[DFT (LDA)] PdAu4Cu3Sn4 (C2/m), -1.6% [010] uniaxial strain: average volume per atom = 17.4 A^3/atom
[DFT-PBE] InBSb2 (P3m1): average volume per atom = 26.5 A^3/atom
[DFT-PBEsol] Y2Sc2InGa2N7 (Imm2): formation energy per atom = -1.05 eV atom⁻¹
[LAK] Al3Ga2P4As (R3m): CBM effective mass = 0.39 m0
[DFT-PBEsol] A-type lanthanum oxide (remark: doubtful): CBM effective mass = 1.28 m0
[DFT-r2SCAN] ordered MoSe0.25Te1.75 (P3m1), ε_biax = +1.5% in the (0001) plane (remark: doubtful: the gap is so narrow that the bands may be inverted): directionally averaged hole effective mass (harmonic mean) = 1.152 m0
[DFT-r2SCAN] BaHfS3 (I4/mcm) (remark: doubtful): directionally averaged hole effective mass (harmonic mean) = 1.275 m0
[DFT-PBEsol] TaTi2MoCN3 (P3m1), on the lattice of TaMoW2CN3: net magnetization = 0.15 μ_B/atom
[DFT (LDA)] ThCN (C2/m) (remark: doubtful: it includes the strain energy of another functional's geometry): formation energy per atom = -1.05 eV atom⁻¹
[DFT-PBE] Ba3CdF8 (Pm-3m): bulk modulus B_0 = 62 GPa
[RPBE] RuNiPt2 (P4/mmm): average volume per atom = 14.6 A^3/atom
[DFT-PBE] K4CdP2 (R-3m), constrained to the K4ZnP2 lattice (remark: doubtful): average electronic part of the relative permittivity = 4.917, direction-averaged n(0) = 2.217
[DFT-PBEsol] ordered Ga0.25In0.75N (P-43m): wavenumber of the lowest-lying optical phonon at the Brillouin zone centre (negative if imaginary) = 118.0 cm⁻¹
[MACE-MPA-0 (machine-learned potential)] gallium phosphide (GaP) (R-3m), pressurized to 12 GPa: average volume per atom = 18.3 A^3/atom; vs measured: GaP (F-43m) at ambient pressure: volume 20.24 Å³/atom (diffraction)
[revTPSS] HfCSi (Fdd2), at 1.5 GPa: near-Fermi-level density of states (DOS, window half-width ≈ 0.2 eV) = 0.241 states/eV per atom
[DFT-PBEsol] Zr4BNS2 (P-3m1): mass per unit volume = 6.190 g cm⁻³, average nearest-neighbor distance ⟨d_NN⟩ = 2.408 Å, lattice constant a = 3.420 Å, cell length c = 12.02 Å